O3-NaO2Rh by DFT-PBE => average volume per atom 11.3 Å3/atom [experiment: volume 10.75 Å³/atom (diffraction)]
L12 Cu3Pt, (111) plane strained biaxially by -0.75% by SevenNet-l3i5 (machine-learned potential) => average volume per atom 12.8 Å3/atom